First-principles data

Formula  Symmetry  System  Functional  Remark  Result  measured
Pt₅NiSn₅  P2₁/m  -  PBE  -  largest spin moment on one atom 0.000 μB  -
InGa₃Al₂N₆  Pm  uniaxially strained by +2% along [010]  LAK  -  computed smallest direct gap 2.307 eV  -
In₄Al₂P₃As₃  Cm  -  HSE06+D4  -  computed band gap 1.6 eV  -
Ge₄S₃Se₅  C2  -1% biaxial strain parallel to (001)  optB88-vdW  -  electron effective mass 0.55 electron masses  -
cubic HfO2  Fm-3m  -  PBE0@PBE  -  computed band gap 6.4 eV  HfO2 (monoclinic, P21/c): band gap 5.7 eV
La₃FeAl₂O₉  P4/mmm  uniaxially strained by -1.5% along [001]  PBE  -  mean transverse strain 0.412 %  -
Si₄C₃Ge  P6₃mc  -4.5% uniaxial deformation along [0001], cell otherwise fixed  PBEsol  -  energy relative to the unstrained cell 35.02 meV/atom; uniaxial stress, positive in tension -20.12 GPa  -
gallium monotelluride (GaTe)  -  two-dimensional crystal, isotropic in-plane strain of +2.4%  LDA  -  energy relative to the unstrained cell 9.270 meV/atom; mean in-plane stress, positive in tension 1.747 N/m  -
V3Sn2O9  Cc  -  PBE+U  -  volume 15 Å³ per atom  -
Mn2WO6  Cmce  -  PBE+U  -  magnetic moment 0.9 μB per atom  -
MgCoO₂  P3m1  -  WC  not the ground state  largest spin moment on one atom 2.381 μB  -
CdZnTe₂  P3m1  -  PBE+D3(BJ)  -  volume 32 Å³ per atom  -
GeSi₂O₆  C222  under an applied pressure of 9 GPa  PET-OMat-S (machine-learned potential)  -  volume 14 Å³ per atom  -
Rh2O3(III)-type diindium trioxide  -  -1.5% biaxial strain parallel to (001)  PBE  -  electron effective mass 0.14 electron masses  unstrained In2O3 (Ia-3): electron mass 0.3 m_e (density-of-states)
SnSiC₂  R3m  -  r²SCAN  -  electron effective mass 0.31 electron masses  -
EuPb₃  Pm3̄m  -  LDA  not the ground state  magnetic moment 1.7 μB per atom  -
TaNb₃P₄  C2  uniaxially strained by +2% along [100]  PBE  doubtful: the gap is so narrow that the bands may be crossed or inverted  computed band gap 0.0 eV  -
Ge5SSe2Te2  P1  Cm order with 0% unlike pairs  PBEsol  -  lattice constant a 3.995 Å; lattice constant b 4.108 Å; lattice constant c 14.39 Å; density 5.777 g/cm³; mean distance to the nearest neighbour 2.664 Å  -
In₈Te₂Se₅S  -  two-dimensional crystal, in-plane uniaxial ε = +3%, ⊥ shortest lattice translation  PBEsol  -  hole mass (harmonic mean over directions) 0.265 m_e; energy relative to the unstrained cell 4.549 meV/atom; uniaxial stress, positive in tension 1.387 N/m  -
TaReS₂Se₂  P3m1  -  LDA  -  volume 19 Å³ per atom  -
Ti2Ta2Co5Ni  P4mm  -  PET-OMat-S (machine-learned potential)  -  volume 13 Å³ per atom  -
VTe2  -  sheet  PBE  without LO-TO splitting  highest zone-center phonon 287 cm⁻¹  -
zinc-blende SiGe  -  -  revPBE  -  computed band gap 0.7 eV  Si0.5Ge0.5 (alloy, amorphous): optical gap 1.43 eV (film, hydrogenated a-Si,Ge:H, about 50 at.% Ge, magnetron sputtered, Tauc plot)
InScN2  P3m1  -  vdW-DF2  -  hole mass (harmonic mean over directions) 0.444 m_e  -
GaAlN₂  P3m1  P3m1-ordered, unlike-pair fraction 33%  PBE  -  formation energy -0.9 eV per atom  -
CsRbSn₂Br₆  P4/mmm  +3% biaxial strain parallel to (100)  r²SCAN  -  volume 42 Å³ per atom  -
TaWRu₆  P4/mmm  -  TPSS  -  computed band gap 0.0 eV  -
B2 CuPd  Pm3̄m  -  AM05  -  mean Fermi velocity 3.906 10⁵ m/s  -
Mn2AlP2  Cmmm  -  MACE-MPA-0 (machine-learned potential)  doubtful: it relaxed to a cell whose proportions differ from the given one's by over 8%; without LO-TO splitting  highest zone-center phonon 302 cm⁻¹  -
MgHg₂ZnTe₄  Pmm2  -  MACE-MPA-0 (machine-learned potential)  -  volume 35 Å³ per atom  -
akimotoite (magnesium metasilicate)  -  uniaxially strained by -2% along [0001]  r²SCAN+rVV10  without LO-TO splitting  highest zone-center phonon 818 cm⁻¹  unstrained MgSiO3 (R-3): highest zone-centre phonon 802 cm⁻¹ (powder, 293 K, Raman spectroscopy)
InGaAsSb  R3m  -  MACE-MPA-0 (machine-learned potential)  -  lowest optical phonon at the zone centre (negative if imaginary) 40.22 cm⁻¹  -